{"formula": "Hf₂Ga", "sg": "#139", "xc": "DFT-LDA", "density of states within about 0.2 eV of the Fermi level [states/eV per atom]": 0.475, "mean Fermi velocity [10⁵ m/s]": 5.032}
{"formula": "BaAu", "sg": "R-3m", "case": "on the lattice of BaIr", "xc": "DFT (PBEsol)", "calculated band gap [eV]": 0.00}
{"formula": "Pt₃Cd", "sg": "#221", "case": "lattice fixed to that of Pt₃In", "xc": "DFT-LDA", "density of states within about 0.2 eV of the Fermi level [states/eV per atom]": 0.889, "mean Fermi velocity [10⁵ m/s]": 4.442}
{"formula": "K₃MgCoBiO₆", "sg": "#5", "xc": "r2SCAN meta-GGA", "highest zone-centre vibration of the computed cell [cm⁻¹]": 525.1, "largest spin moment on one atom [μB]": 2.671, "energy of mixing from K3Mg2BiO6 and K3Co2BiO6 in the C2/m structure [meV/atom]": -7.827}
{"formula": "CsK₂ScP₂O₈", "sg": "#164", "xc": "HSE06 hybrid DFT", "volume [Å³ per atom]": 14.9, "experimental value": "volume 14.72 Å³/atom (293 K, diffraction)"}
{"formula": "MoO₂Cl₂", "sg": "#26", "xc": "rVV10", "highest zone-centre vibration of the computed cell [cm⁻¹]": 932.3}
{"formula": "W2Al2S5O3", "sg": "P1", "xc": "HSE06 hybrid DFT", "volume [Å³ per atom]": 16.5}
{"formula": "CsKPdH₂", "sg": "#107", "xc": "PET-OMAD-S (machine-learned potential)", "bulk modulus [GPa]": 10}
{"formula": "BaPt₂Cu₃", "sg": "#191", "xc": "DFT-LDA", "calculated band gap [eV]": 0.00}
{"formula": "In5P2As3", "sg": "Cm", "case": "at 6 GPa", "xc": "MACE-MPA-0 (machine-learned potential)", "lowest optical phonon at the zone centre (negative if imaginary) [cm⁻¹]": 47.49}
{"formula": "SrRuPb₂O₆", "sg": "#148", "xc": "r2SCAN meta-GGA", "volume [Å³ per atom]": 14.8}
{"formula": "CuAlC4N4", "sg": "P-43m", "xc": "vdW-DF-cx", "remark": "doubtful: it includes the strain energy of another functional's geometry", "energy of formation [eV per atom]": 0.34}